{"compound": "hcp Ti", "method": "r2SCAN", "average volume per atom [Å³ per atom]": 17, "experimental value": "volume 17.66 Å³/atom (diffraction)"}
{"compound": "O2Ti(B)", "space_group": "C2/m, #12", "system": "-2% (001) biaxial strain", "method": "Buckingham (force field)", "average volume per atom [Å³ per atom]": 12, "experimental value": "unstrained TiO2 (P42/mnm): volume 10.39 Å³/atom (diffraction)"}
{"compound": "As2Ga2InP4Sb3", "space_group": "P1, #1", "method": "PET-MAD-S 1.6 (machine-learned potential)", "average volume per atom [Å³ per atom]": 25}
{"compound": "AlCuNi", "space_group": "P3m1, #156", "method": "MACE-MPA-0 (machine-learned potential)", "average volume per atom [Å³ per atom]": 12}